Calculated properties

formula & symmetry & case & measured & method & result \\
\hline
ZrCrN2 & P4/mmm & on the lattice of ZrTiN2 & - & PBEsol & computed bandgap energy 0.0 eV \\
CrSe & P63/mmc & - & volume = 17.97 Å³/atom (diffraction) & WC & V/N 17 Å3/atom \\
tetragonal BaPbSn$_2$O$_6$ (barium lead tin oxide) & No. 123 & at 5 GPa & - & PBE & V/N 14 Å3/atom \\
orthorhombic silver(II) fluoride & - & +3% biaxial strain in the (001) plane, other dimensions held & - & r2SCAN+rVV10 & density of electronic states g(E) within roughly 0.4 eV on either side of the Fermi level 0.448 states/eV per atom \\
tetragonal ordered AlSb$_{0.5}$As$_{0.5}$ & No. 115 & on the lattice of Ga2SbAs & - & PBEsol & computed bandgap energy 0.6 eV \\
cristobalite-type boron phosphate & No. 82 & +2.25% biaxial strain in the (001) plane, other dimensions held & - & r²SCAN & mean nearest-neighbour distance 1.478 Å; shortest bond length from B to its first coordination sphere 1.467 Å; longest B bond length in the first coordination shell 1.467 Å \\
trigonal ordered Si$_{0.5}$Ge$_{0.25}$Sn$_{0.25}$ & No. 156 & - & - & GFN1-xTB (tight binding) & V/N 25 Å3/atom \\
monoclinic In$_2$Ga$_3$Al$_3$N$_8$ (indium gallium aluminum nitride) & No. 6 & Pm order with 60% unlike pairs & - & HSE06@PBE & computed min. direct gap 2.225 eV \\